DFT results

Ca2SnO4 (calcium tin oxide) [Fddd]
functional: PBEsol
cell volume per atom: 15.1 A^3/atom
experiment: Ca2SnO4 (Pbam): volume 13.02 Å³/atom (diffraction)

epsilon-Ti2N
functional: PET-OMat-S (machine-learned potential)
cell volume per atom: 12.4 A^3/atom
experiment: volume 12.37 Å³/atom (diffraction)

VAg3 intermetallic [I4/mmm]
functional: HSE06
remark: not the ground state
density of states N(E) averaged over approximately EF ± 0.2 eV: 0.341 states/eV per atom
spin polarization P close to the Fermi level: 9.19 %
highest spin magnetic moment among all atomic sites: 3.035 Bohr magnetons

Mo3Pt3Co2 intermetallic [Pmm2], +1.5% [001]/[100] shear strain
functional: rMS-RPBEl
net magnetization: 0.41 μB per atom

ScMnAu2 [P4/mmm]
functional: MS1
remark: not the ground state
theoretical band gap: 0.00 eV

Fe3Pt2Pd intermetallic [Imma], ferromagnetic order
functional: r2SCAN
unit-cell parameter a: 3.866 Å
cell length b: 7.428 Å
c-axis lattice parameter: 11.57 Å
density ρ: 13.28 g/cm3
avg. NN distance rNN: 2.665 Å

In5AlP5Sb [Pmm2], -2% strain applied along the [100] axis
functional: r2SCAN
cell volume per atom: 25.9 A^3/atom

Ag3CuF8 (silver copper fluoride) [R-3m]
functional: rSCAN
remark: doubtful: it includes the strain energy of another functional's geometry
E_f: -1.41 eV/atom

Cs2MoF6 (cesium molybdenum fluoride) [P-3m1]
functional: LDA
density of states N(E) averaged over approximately EF ± 0.2 eV: 0.872 states/eV per atom
spin polarization P close to the Fermi level: 100 %
highest spin magnetic moment among all atomic sites: 1.588 Bohr magnetons

Ti3Mo2C2N3 [R3m], at a pressure of 12 GPa
functional: PBEsol
density of states N(E) averaged over approximately EF ± 0.2 eV: 0.411 states/eV per atom

InNiSb [F-43m]
functional: WC
density of states N(E) averaged over approximately EF ± 0.2 eV: 0.369 states/eV per atom
average band velocity magnitude at EF: 7.440 10⁵ m/s

Pd4SnSb (palladium tin antimonide) [P4mm]
functional: r2SCAN
E_f: -0.45 eV/atom

Al6Pd5Ni intermetallic [Immm]
functional: PBEsol
E_f: -0.85 eV/atom

Co2Ag2Ir3 intermetallic [Cm], (001) biaxial strain, ε∥ = +1.6%, ε⊥ = 0
functional: HSE06
remark: doubtful: the cell isn't fully relaxed
density of states N(E) averaged over approximately EF ± 0.2 eV: 0.361 states/eV per atom
spin polarization P close to the Fermi level: 6.30 %
highest spin magnetic moment among all atomic sites: 2.417 Bohr magnetons
E(ε) − E(0): 2.756 meV atom⁻¹
mean in-plane normal stress in the tension-positive convention: 5.812 GPa

MgMnFe2N (magnesium manganese iron nitride) [P4/mmm]
functional: LDA+SOC
density of states N(E) averaged over approximately EF ± 0.2 eV: 0.969 states/eV per atom
highest spin magnetic moment among all atomic sites: 1.402 Bohr magnetons
largest magnitude of the atomic orbital moment μL: 0.037 Bohr magnetons

CeCdPO [R-3m], at the lattice parameters of CeZnPO
functional: PBEsol
net magnetization: 0.20 μB per atom

Cs2ZnSi (cesium zinc silicide) [Cmcm]
functional: LDA
remark: doubtful: it includes the strain energy of another functional's geometry
E_f: 0.01 eV/atom

LiRhSi2 (lithium rhodium silicide) [P2_1/m]
functional: HSE06
density of states N(E) averaged over approximately EF ± 0.2 eV: 0.192 states/eV per atom

Ba2ZrO2Se2 [I4/mmm]
functional: mBJ
remark: doubtful
average electron effective mass: 0.83 mₑ

I [I4/mmm], at a pressure of 4 GPa
functional: r²SCAN+D3(BJ)
cell volume per atom: 33.0 A^3/atom
experiment: I (Cmce) at ambient pressure: volume 41.15 Å³/atom (100 K, diffraction)

HfZr2SnTe8 [P2/m]
functional: HSE06+D3(BJ)
theoretical band gap: 0.00 eV

BaVS2H [P4/mmm]
functional: PBEsol
density of states N(E) averaged over approximately EF ± 0.4 eV: 0.611 states/eV per atom
highest spin magnetic moment among all atomic sites: 1.381 Bohr magnetons

ZrTiPd2Si2 (zirconium titanium palladium silicide) [I-4]
functional: r2SCAN
density of states N(E) averaged over approximately EF ± 0.4 eV: 0.712 states/eV per atom
total energy with respect to the P-4m2 configuration with 100% unlike-atom pairs: 506.4 meV atom⁻¹

Ni9ZnSn2 intermetallic [P4/mmm]
functional: PBEsol
E_f: -0.18 eV/atom